{"formula": "Sn8SSe5Te2", "sg": "Pm", "xc": "optB88-vdW", "energy of formation [eV per atom]": -0.43}
{"formula": "Ga2SeS", "sg": "R3m, No. 160", "case": "atomically thin sheet, 1 ML", "xc": "DFT-LDA", "remark": "doubtful: it includes the strain energy of another functional's geometry", "energy of formation [eV per atom]": -0.58}
{"formula": "WN", "sg": "P63/mmc", "case": "neutral N vacancy, 32-atom cell", "xc": "DFT (PBEsol)", "density of states within about 0.4 eV of the Fermi level [states/eV per atom]": 0.346}
{"formula": "Y4CdAs4S", "sg": "R3m", "case": "(11-20) surface, 6.8 Å film", "xc": "DFT (PBE)", "ionization potential [eV]": 4.14}
{"formula": "Ga2BP3", "sg": "Cc, No. 9", "case": "point defect B_i^{×}, 36-site supercell, all Δμ = 0 relative to the elemental phases", "xc": "DFT-LDA", "remark": "doubtful", "defect formation energy [eV]": 3.22}
{"formula": "L12 Cu3Au", "sg": "Pm-3m, No. 221", "case": "(111) face, 6.4 Å thick film", "xc": "optB86b-vdW", "remark": "doubtful: the k-mesh, or the interpolation on it, may be too coarse", "density of states within about 0.2 eV of the Fermi level [states/eV per atom]": 0.488}
{"formula": "CsKSnCl6", "sg": "F-43m, No. 216", "case": "(110) face, 11.2 Å thick film", "xc": "WC", "electron affinity [eV]": 4.68}
{"formula": "LiNbO3", "sg": "C2/c, No. 15", "case": "(001) face, 4.9 Å thick film", "xc": "HSEsol", "theoretical band gap [eV]": 4.49, "experimental value": "bulk LiNbO3 (R3c): band gap 3.88 eV (UV absorption edge)"}
{"formula": "CaHfAs2", "sg": "R-3m", "case": "Sc substituting for Hf, under -0.5% of biaxial strain in the (0001) plane ({111} on the underlying cubic axes), 1 in 7", "xc": "DFT (PBEsol)", "density of states within about 0.4 eV of the Fermi level [states/eV per atom]": 0.186}
{"formula": "HfNbSnS6", "sg": "P3m1, No. 156", "case": "point defect Ti_Hf, 1/4 substitution", "xc": "DFT-LDA", "remark": "doubtful: it includes the strain energy of another functional's geometry", "substitution energy [eV]": 0.73}
{"formula": "BiScSTe2", "sg": "R3m", "case": "sheet, 1 layer", "xc": "revPBE", "mean electron mass [electron masses]": 0.15}
{"formula": "Co2CuAl", "sg": "C2/c, No. 15", "xc": "DFT (PBEsol)", "density of states within about 0.2 eV of the Fermi level [states/eV per atom]": 1.056, "spin polarisation near the Fermi level [%]": -45.82, "largest spin moment on one atom [μB]": 1.101}
{"formula": "TiNiSi2", "sg": "P4/mmm, No. 123", "xc": "DFT-LDA", "elastic constant C33 [GPa]": 293.3, "elastic constant C44 [GPa]": 57.21}
{"formula": "L12 PdAu3", "case": "point defect Au_Pd^{×}, supercell of 32 atoms", "xc": "RPBE", "density of states within about 0.4 eV of the Fermi level [states/eV per atom]": 0.329}
{"formula": "Sn2Si3C4Ge", "sg": "Cm", "xc": "AM05", "density of states within about 0.4 eV of the Fermi level [states/eV per atom]": 0.116}
{"formula": "Hf2ZrTiN4Br4", "sg": "Fmm2, No. 42", "xc": "HSEsol", "theoretical smallest direct gap [eV]": 2.452}
{"formula": "BiSbSeTe2", "sg": "Pm, No. 6", "case": "atomically thin sheet, 2-layer slab", "xc": "PBE+D3(BJ)", "remark": "doubtful", "electron affinity [eV]": 4.40}
{"formula": "2H-LiNbS2", "sg": "P63/mmc", "xc": "PET-OMat-S (machine-learned potential)", "volume [Å³ per atom]": 16.0, "experimental value": "volume 15.49 Å³/atom (diffraction)"}
{"formula": "LaBiO2I2", "case": "As substituting for Bi in a sheet, 1 in 4", "xc": "HSE06@PBE", "theoretical widest gap near the Fermi level [eV]": 3.064, "theoretical gap between filled and empty levels [eV]": 3.064}
{"formula": "Sr4SeS3", "sg": "Pm-3m, No. 221", "xc": "DFT (PBEsol)", "volume [Å³ per atom]": 27.5}
{"formula": "CdI2-type PtSe2", "case": "point defect V_Se^{×}, supercell of 27 atoms, under platinum-rich conditions", "xc": "PET-OMat-S (machine-learned potential)", "remark": "doubtful: it includes the strain energy of another functional's geometry", "defect formation energy [eV]": 1.15}
{"formula": "TaNbN", "sg": "P4/nmm", "xc": "PET-MAD-S 1.6 (machine-learned potential)", "volume [Å³ per atom]": 13.0}
{"formula": "W4SSe7", "sg": "P3m1, No. 156", "case": "point defect V_Se^{×} (site 2 of 7), supercell of 36 atoms", "xc": "PBE0@PBE", "remark": "doubtful", "theoretical widest gap near the Fermi level [eV]": 1.419}
{"formula": "Ga2NP", "sg": "P3m1, No. 156", "xc": "DFT (PBEsol)", "lattice constant a [Å]": 3.503, "lattice constant c [Å]": 5.840, "density [g/cm³]": 4.935, "mean distance to the nearest neighbour [Å]": 2.064, "shortest distance between two atoms [Å]": 1.954}
{"formula": "In3GaAlSb5", "sg": "R3m, No. 160", "case": "point defect Hf_In (site 2 of 3), 1/12 substitution", "xc": "r2SCAN+rVV10", "remark": "doubtful: the moment doesn't fit the electron count, so bands are partly filled on this k-mesh", "net spin moment of the cell [μB]": 0.778, "largest spin moment on one atom [μB]": 0.289}
{"formula": "Al2PAs", "sg": "P3m1", "case": "neutral Al vacancy (next to 1 As and 3 P), 36-atom cell", "xc": "DFT (PBE)", "remark": "doubtful: the moment doesn't fit the electron count, so bands are partly filled on this k-mesh", "net spin moment of the cell [μB]": 1.358, "largest spin moment on one atom [μB]": 0.134}
{"formula": "Ga3Al2P3As2", "sg": "Imm2, No. 44", "xc": "SevenNet-l3i5 (machine-learned potential)", "energy of formation [eV per atom]": -0.47}
{"formula": "Sc2Ge2S5", "sg": "P-3m1", "case": "sheet, 2 layers", "xc": "DFT-LDA", "electron affinity [eV]": 5.37}
{"formula": "ZrGeO4", "sg": "C2/m, No. 12", "case": "(100) face, 11.2 Å thick film", "xc": "DFT (PBEsol)", "electron affinity [eV]": 3.39}
{"formula": "Na3As-type Na3Sb", "case": "(10-10) face, 9.3 Å thick film", "xc": "DFT-LDA", "theoretical band gap [eV]": 0.00, "experimental value": "Na3Sb (hexagonal, P63/mmc): band gap 1.1 eV (n-type photocathode)"}
{"formula": "Mo2S2SeTe", "sg": "Pm, No. 6", "case": "atomically thin sheet, 1 ML", "xc": "DFT (PBE)", "remark": "doubtful", "ionization potential [eV]": 4.78}
{"formula": "In3Ga5N8", "sg": "P3m1", "case": "neutral In-on-Ga antisite (site 5 of 5), 48-atom cell", "xc": "r2SCAN meta-GGA", "mean outward shift of the defect site's first shell of neighbours [Å]": 0.159, "largest shift of a host atom [Å]": 0.166}